1. ScZrTi2Sb2 (I4mm): MACE-MPA-0 (machine-learned potential) E_form -0.67 eV/atom
2. Ca2Ge3O8 (C2/m): rigid-ion Morse (force field) min. optical phonon freq. at Γ (imag. as negative) 102.3 1/cm
3. Hf2Nb2CN3 (Cmmm): GAM calculated E_gap 0.00 eV
4. LaYCd2 (Fm-3m): r2SCAN+SOC E_form -0.38 eV/atom
5. Ba2CaSnS4 (P2/m): PBEsol (remark: doubtful) CBM effective mass 0.45 m₀
6. NbRuIrCo (Pmmm), +1.6% biaxial strain in the (001) plane, other dimensions held: MACE-MPA-0 (machine-learned potential) (remark: without LO-TO splitting) maximum zone-center phonon frequency (no LO-TO splitting) 181 1/cm
7. iron monoboride (Cmcm), ε_biax = +2.4% in the (001) plane: r²SCAN electronic density of states near the Fermi level (within about 0.2 eV) 0.482 states/eV per atom, mean Fermi speed 3.635 10⁵ m/s, electron spin polarization in an energy window around EF -48.61 %, maximum atom-resolved spin moment 2.136 μ_B, strain-induced change in total energy 14.49 meV per atom, average of the two in-plane principal stresses (tension taken as positive) 11.30 GPa [expt.: unstrained FeB (Pnma): ordered moment = 1.1 μB (for Fe, 4 K, magnetisation)]
8. K6Ag2IBr3 (C2): r²SCAN (remark: without LO-TO splitting) maximum zone-center phonon frequency (no LO-TO splitting) 133 1/cm
9. BaAu2In2 (I4/mmm): PET-OMAD-S (machine-learned potential) Voigt–Reuss–Hill shear modulus 16.22 GPa, VRH-averaged elastic modulus E 44.66 GPa, elastic stiffness constant C11 81.32 GPa, elastic stiffness constant C12 38.97 GPa, elastic stiffness constant C13 56.26 GPa, elastic stiffness constant C33 80.61 GPa
10. VFeF6 (R-3): r2SCAN+rVV10 net spin moment 0.38 μB per atom
11. CoPdNi2 (R3m), +1.2% biaxial strain in the (0001) plane: EAM (force field) min. optical phonon freq. at Γ (imag. as negative) 71.19 1/cm
12. Pd3Se2 (R32), at 5 GPa: MGGAC electronic density of states near the Fermi level (within about 0.2 eV) 0.358 states/eV per atom
13. In4P2BiSb (P3m1): HSE06 calculated E_gap 0.00 eV
14. HfNbMn2 (P4/mmm): BEEF-vdW min. optical phonon freq. at Γ (imag. as negative) 99.57 1/cm
15. CoNiAg (I4mm): PBEsol (remark: without LO-TO splitting) maximum zone-center phonon frequency (no LO-TO splitting) 264 1/cm
16. Zr4GeSi (I422), -3% biaxial strain in the (100) plane: HSE06 (remark: without LO-TO splitting) maximum zone-center phonon frequency (no LO-TO splitting) 344 1/cm
17. Mo2Cu3Ag3 (Amm2): HSE06 electronic density of states near the Fermi level (within about 0.2 eV) 0.628 states/eV per atom
18. Sr2AgZn (Fm-3m): revTPSS E_form -0.10 eV/atom
19. θ-aluminium oxide (C2/m): PBEsol min. optical phonon freq. at Γ (imag. as negative) 187.4 1/cm, directionally averaged lattice thermal conductivity κL at room temperature 34.97 W m⁻¹ K⁻¹, mean phonon thermal conductivity κph at room temperature, excluding phonon-isotope scattering 35.02 W m⁻¹ K⁻¹ [expt.: Al2O3 (α, R-3c): thermal conductivity = 30 W/(m K) (298 K)]
20. MgScAlO4 (Imma): PBEsol highest zone-center phonon frequency of the computed cell 676.9 1/cm, enthalpy of mixing ΔH_mix from the Fd-3m end members MgAl2O4 and MgSc2O4 48.54 meV per atom
21. La3Te2S (P-3m1): HISS electronic density of states near the Fermi level (within about 0.2 eV) 0.519 states/eV per atom, Voigt–Reuss–Hill shear modulus 29.51 GPa, VRH-averaged elastic modulus E 77.36 GPa, elastic stiffness constant C11 106.5 GPa, elastic stiffness constant C12 38.25 GPa, elastic stiffness constant C13 59.05 GPa
22. CsCl-type lithium auride (Pm-3m), (1+1) SL: SCAN volume per atom 14.6 Å3/atom
23. PtCoO2 delafossite: PBEsol volume per atom 10.1 Å3/atom
24. Sn2TaSe4Te2 (C2/m): HISS volume per atom 29.5 Å3/atom
25. ZrZnCuIn (F-43m): HSE03 min. optical phonon freq. at Γ (imag. as negative) 128.6 1/cm
26. ZrPtSn (F-43m): HSE06 calculated E_gap 1.31 eV
27. CsNaI2 (P4/nmm): HSE06 min. optical phonon freq. at Γ (imag. as negative) 13.10 1/cm
28. CsRbSn2F6 (Amm2): PET-MAD-S 1.6 (machine-learned potential) volume per atom 22.4 Å3/atom
29. La2CuAl3 (P3m1): PBEsol+SOC electronic density of states near the Fermi level (within about 0.2 eV) 0.728 states/eV per atom
30. ZrTi2NbGe2 (P4mm): PBEsol E_form -0.69 eV/atom
31. V3Fe (Pm-3n): MACE-MPA-0 (machine-learned potential) E_form -0.17 eV/atom
32. MgHgZn2Te4 (P-4m2): r²SCAN (remark: without LO-TO splitting) maximum zone-center phonon frequency (no LO-TO splitting) 283 1/cm